Simulation summary

HSE run on Ra2PbPoO6 (C2/m) finished: total magnetic moment per atom = 0.00 Bohr magnetons per atom
r²SCAN run on Li4Ti3O8 (P2) finished: heat of formation = -2.94 eV per atom
GGA-PBE run on KTbTe4 (P4/nbm) finished: heat of formation = -0.94 eV per atom
r2SCAN+rVV10 run on orthorhombic ZnCl2 finished: heat of formation = -1.42 eV per atom; vs expt.: formation enthalpy -415.1 kJ/mol (at 298 K)
QSGW with the vertex run on Rb2Pb2O3 (R32, #155) finished: quasiparticle band gap from QSGW including vertex corrections = 3.42 eV, minimum direct band gap from QSGW with vertex corrections = 3.45 eV
r²SCAN run on elpasolite K2NaAlF6 finished: B0 = 54 GPa
GGA-PBE run on YSc5Ni2 (Amm2, #38) finished: volume = 21.7 A^3/atom
r²SCAN run on RhO2H (Pnnm, #58), without spin polarization finished: volume = 8.2 A^3/atom